DFT results

Compound  Case  Method  Computed band gap [eV]  expt.
4H-SnSe2  biaxially strained by -4.5% in the (0001) plane  DFT-PBEsol  0.00  unstrained SnSe2 (P-3m1): band gap = 1.21 eV (300 K, piezoreflectance)